Simulation summary

At the DFT (PBE) level, MnHg in Pnma shows a crystal density of 11.67 g/cc, a formation energy with respect to competing phases of 351 meV atom⁻¹, a cohesive energy of 1.69 eV/atom and a DOS(E_F) of 0.54 per eV per atom.
At the the Hubbard-I limit (on PBEsol, with multiplets scaled to measurement) level, EuSe2 in I4/mcm shows a Hubbard-I f-ion valence of 2.
At the r2SCAN meta-GGA level, LiF in R3m shows an ε_∞ (r2SCAN) of 1.99. In the lab, LiF (Fm-3m) shows an electronic permittivity of 1.92.
According to r2SCAN meta-GGA, CsNbCl6 in F-43m has a crystal density of 2.62 g/cc, a formation energy with respect to competing phases of 13 meV atom⁻¹ and a cohesive energy of 3.64 eV/atom.